## intermetallic NpAl3 (space group Pm-3m)
hybrid DFT (HSE06) results
remark: not the ground state
net spin moment: 0.89 μB per atom

## K4Ta3NbO12 (potassium tantalum niobium oxide) (space group Im-3m), (111)-plane biaxial strain: -1%
DFT (PBEsol) results
strain energy per atom: 2.947 meV atom⁻¹
mean in-plane stress σ∥ (positive = tensile): -3.617 GPa

## In6MoO12 (indium molybdenum oxide) (space group R-3)
hybrid DFT (HSE06) results
ρ_calc: 6.980 g/cm^3
mean nearest-neighbor separation: 2.010 Å
lattice parameter a: 9.493 Å
unit-cell parameter c: 8.933 Å
mean bond length between the In site and its 6 nearest neighbours: 2.190 Å

## orthorhombic FeSi2, (010)-plane biaxial strain: -3%
hybrid DFT (HSE06) results
calculated lowest direct bandgap: 1.843 eV
orientationally averaged effective hole mass (harmonic average): 0.291 m0
strain energy per atom: 30.96 meV atom⁻¹
mean in-plane stress σ∥ (positive = tensile): -14.53 GPa
lab value: unstrained FeSi2 (Cmce): hole mass 0.9 m_e (multi-band fit to Udono's measured conductivity); unstrained FeSi2 (β, Cmce): smallest direct gap 0.84 eV (298 K, optical measurements)

## Ag4Si2TeSe5 (space group Cm)
hybrid DFT (HSE06) results
calculated Eg: 0.80 eV

## SiC (space group P3m1), strained +0.75% in shear between [11-20] and [0001]
SCAN0 results
calculated lowest direct bandgap: 4.898 eV
median optical excitation energy: 9.720 eV
lab value: unstrained SiC (cubic, F-43m): smallest direct gap 6.0 eV (300 K)

## intermetallic Cr3Ni2 (space group P4/mmm)
DFT (PBEsol) results
remark: doubtful
K0: 186 GPa

## intermetallic Au7Al (space group P-1)
PET-MAD-S 1.6 (machine-learned potential) results
remark: doubtful
Hill-averaged shear modulus GH: 17.65 GPa
modulus of elasticity (Hill average): 50.28 GPa
Poisson's ratio νH in the Hill approximation: 0.425
polycrystalline P-wave velocity: 2.841 km/s
S-wave velocity of the polycrystalline material: 1.028 km/s
elastic Debye temperature θD: 133.9 K

## intermetallic Fe3Cu (space group Cmcm)
PET-OMat-S (machine-learned potential) results
formation energy per atom: 0.14 eV/atom

## Cd6S2Se3Te (space group Cm), (001)-plane biaxial strain: +0.8%
PBE0-1/3 results
calculated lowest direct bandgap: 2.464 eV

## Ca3CoC4 (calcium cobalt carbide) (space group C2/m)
r2SCAN+rVV10 results
formation energy per atom: -0.19 eV/atom

## HgScAlSe2Te2 (space group C2)
PBE0-1/3 results
calculated lowest direct bandgap: 3.113 eV

## TaMoSi2C4 (space group P3m1), P3m1-type order, 10% pairs of dissimilar atoms
PET-MAD-S 1.6 (machine-learned potential) results
relative energy taking the P3m1 atomic ordering with 20% unlike-species pairs as zero: 17.07 meV atom⁻¹

## B5P2NSb2 (space group R3m)
DFT (r2SCAN) results
density of states within about 0.2 eV of the Fermi energy: 0.075 states/eV per atom

## Pd7Ge2Si2 (space group P3m1)
vdW-DF-cx results
calculated Eg: 0.00 eV

## TiPtS3Se (space group Pm)
SCAN+rVV10 results
average volume per atom: 20.0 Å3/atom

## AuAlS2 (gold aluminum sulfide) (space group R3m)
LAK results
onset of the high-absorption region (α ≥ 10/μm): 2.675 eV
reflectance at 589 nm: 27.59 %
real part of the complex refractive index at 589 nm: 3.211
optical constant k at λ = 589 nm: 0.057
real part of the complex refractive index at 193 nm: 2.527
optical constant k at λ = 193 nm: 1.764

## PdNb2Te6 (palladium niobium telluride) (space group C2/m), -4.5% uniaxial strain parallel to [010]
r2SCAN+rVV10 results
average volume per atom: 26.6 Å3/atom

## Mn4Co2GaSi (manganese cobalt gallium silicide) (space group P-4m2), (001)-plane biaxial strain: -1.2%
DFT (PBEsol) results
remark: doubtful
lattice parameter a: 3.903 Å
unit-cell parameter c: 5.713 Å
ρ_calc: 8.308 g/cm^3
mean nearest-neighbor separation: 2.402 Å
minimum first-shell distance around Ga: 2.446 Å
longest Ga bond length in the first coordination shell: 2.453 Å

## AlB2-type CrB2 (space group P6/mmm), ε = +1% along [0001], all other strain components zero
DFT (PBEsol) results
net spin moment: 0.00 μB per atom

## intermetallic MgSc4Co5 (space group P4/mmm)
MACE-MPA-0 (machine-learned potential) results
frequency of the lowest Γ-point optical mode (negative values denote imaginary frequencies): 61.36 cm-1

## CuAu-ordered Ga2PAs (space group P-4m2), +1% biaxial strain in the (001) plane
DFT (PBEsol) results
lattice parameter a: 3.962 Å
unit-cell parameter c: 5.496 Å
ρ_calc: 4.723 g/cm^3
mean nearest-neighbor separation: 2.397 Å
minimum first-shell distance around As: 2.440 Å
longest As bond length in the first coordination shell: 2.440 Å

## CCl2F3I (space group Cmce), -2.4% uniaxial strain parallel to [001]
r2SCAN+D3(BJ)-ATM results
average volume per atom: 21.0 Å3/atom

## Ni2SnSb (nickel tin antimonide) (space group Amm2)
PET-OMat-S (machine-learned potential) results
elastic Debye temperature θD: 272.5 K

## WFe2AuN (tungsten iron gold nitride) (space group P4/mmm)
mBEEF results
remark: not the ground state
net spin moment: 1.03 μB per atom

## Mg3SnSeTe3 (space group R3m)
MACE-MPA-0 (machine-learned potential) results
average volume per atom: 27.0 Å3/atom

## Sc2O3 (scandium oxide) (space group R-3c)
hybrid DFT (HSE06) results
average volume per atom: 11.6 Å3/atom
lab value: Sc2O3 (Ia-3): volume 11.96 Å³/atom (diffraction)

## MgZn7S7Se (space group P3m1)
DFT (r2SCAN) results
average volume per atom: 20.3 Å3/atom

## Sc2Mn4SiGeC2 (space group Amm2), strained +2.25% in shear between [100] and [001]
DFT (PBEsol) results
net spin moment: 0.44 μB per atom

## CsCN (space group Pmmn)
vdW-DF3-opt1 results
average volume per atom: 29.3 Å3/atom

## In4CuO7 (space group C2/m), on the lattice of Y4CuO7
DFT (r2SCAN) results
mean nearest-neighbor separation: 2.080 Å
average distance from the In site to its first coordination shell: 2.268 Å

## C8H26Al2N4 (space group P-1), external pressure of 4.5 GPa
GLLB-SC results
conduction-band effective mass: 1.43 m0